Computed values

We ran HSE06 on Rb2AgF4 (space group Cmce, No. 64) and found that its calculated E_g (direct) is 2.62 eV.
When Rb2Tl8S5 (space group I422, No. 97) is calculated with r²SCAN+rVV10, the rigidity modulus is 12 GPa and the elastic modulus (E) is 30 GPa.
We ran r²SCAN fit to orders, mean field on AgPdF3 (space group Imma) (transition: Néel) and found that its T_N^MF (total-energy mapping) is 791 K.
When B2 HfPd is calculated with r2SCAN, the calculated density is 13.06 g cm⁻³, the energy relative to the most stable decomposition products is 87 meV atom⁻¹, the cohesive energy per atom is 5.83 eV per atom and the N(E_F) is 0.83 per eV per atom.
We ran PBEsol on RbYbI3 (space group Pnma, No. 62) and found that its f-electron excitation energy to the unoccupied bands in the Hubbard-I approximation is 2.3 eV.
When NaGeBr3 (space group R-3) is calculated with vdW-DF-cx, the mean atomic volume is 30.0 Å³/atom.
We ran the Bethe-Salpeter equation (on r²SCAN's bands) on SrLu2Al2O7 (space group I4/mmm, No. 139) and found that its lowest singlet exciton binding energy from the Bethe–Salpeter equation is 0.637 eV, its energy spacing from the lowest singlet exciton (S_1) to the first nondark one is 46 meV and its ΔE_ST is 33.6 meV.
We ran r²SCAN+U+rVV10 on CsNiClF2 (space group Ama2, No. 40) and found that its formation energy per atom is -2.24 eV per atom.
When KNiO3 (space group P6_3/mmc, No. 194) is calculated with r²SCAN+U, the mean atomic volume is 13.8 Å³/atom.
We ran r2SCAN on LiAlSiI4Br4 (space group P2_13, No. 198) and found that its formation energy per atom is -0.96 eV per atom.
When MnCrS2 (space group R3m) is calculated with r2SCAN, the formation energy per atom is -0.89 eV per atom.
We ran HSEsol on Zn2GeTe4 (space group I-4, No. 82) and found that its calculated electronic band gap is 0.94 eV.
We ran r2SCAN on Li2PdIn (space group F-43m, No. 216) and found that its bulk elastic modulus is 66 GPa.
We ran r²SCAN+U on BiMnO3 (space group R3, No. 146) and found that its calculated density is 8.33 g cm⁻³ and its N(E_F) is 0.04 per eV per atom. Experiment gives BiMnO3 (perovskite) a density of 8.43 g/cm³ (from unit-cell volume).
When NaZnP (space group P4/nmm, No. 129) is calculated with LAK, the calculated E_g (direct) is 1.58 eV.
When BaThF6 (space group C2, No. 5) is calculated with r2SCAN, the formation energy per atom is -4.39 eV per atom.
When AgPdMoCl6 (space group C2/m) is calculated with r²SCAN+U+rVV10, the calculated density is 4.14 g cm⁻³ and the energy relative to the most stable decomposition products is 40 meV atom⁻¹.
We ran r²SCAN+rVV10 on Na2B3O (space group Cmcm, No. 63) and found that its rigidity modulus is 29 GPa and its elastic modulus (E) is 76 GPa.
When beta-MnO2 (space group P4_2/mnm, No. 136) is calculated with r2SCAN, the calculated density is 5.25 g cm⁻³ and the cohesive energy per atom is 4.98 eV per atom. When it is measured, the density is 5.08 g/cm³ (tetragonal, 298 K) and the cohesive energy is 4.4716 eV per atom (tetragonal, 0 K).
When Y4Mg2Se3S5 (space group R3m, No. 160) is calculated with r2SCAN, the formation energy per atom is -2.11 eV per atom.
We ran r2SCAN on Pd2SnSb (space group P-6m2) and found that its formation energy per atom is -0.47 eV per atom.
We ran r²SCAN+U on CdNi2O3 (space group P-3m1, No. 164) and found that its calculated density is 7.42 g cm⁻³ and its energy relative to the most stable decomposition products is 57 meV atom⁻¹.
When K3ReO2(CN)4 (space group P-1, No. 2) is calculated with HSE06, the calculated electronic band gap is 3.93 eV.
When RbICl2 (space group R-3m, No. 166) is calculated with r²SCAN+rVV10, the magnetization M is 0.00 μB/atom.
We ran r2SCAN on Fe2SbTe3 (space group Pm, No. 6) and found that its mean atomic volume is 21.4 Å³/atom.
We ran r²SCAN0 on KPF6 (space group I4/m, No. 87) and found that its mean atomic volume is 17.5 Å³/atom. Experimentally, KPF6 (Pa-3) has a volume of 14.32 Å³/atom (diffraction).
We ran r2SCAN on Ba3Y2UO9 (space group P63/mmc) and found that its calculated E_g (direct) is 2.02 eV.
We ran PBEsol on RaBa3Nb2O9 (space group P321, No. 150) and found that its formation energy per atom is -2.91 eV per atom.
We ran HSE06 on perovskite RbPdF3 and found that its magnetization M is 0.00 μB/atom.
We ran r2SCAN on GdRhBi (space group Pnma, No. 62) and found that its mean atomic volume is 22.8 Å³/atom.
When MnBr2 (space group Ibam, No. 72) is calculated with r²SCAN+U+rVV10, the maximum local magnetic moment is 4.43 Bohr magnetons, the net magnetization is 0.00 T and the energy change from FM to the most stable non-FM ordering is -44.5 meV per magnetic atom. In experiments on MnBr2 (CdI2 type, P-3m1), the ordered moment is 5 μB (for Mn).
When Sr2ZnO2I2 (space group P-3m1, No. 164) is calculated with r²SCAN+rVV10, the rigidity modulus is 11 GPa and the elastic modulus (E) is 29 GPa.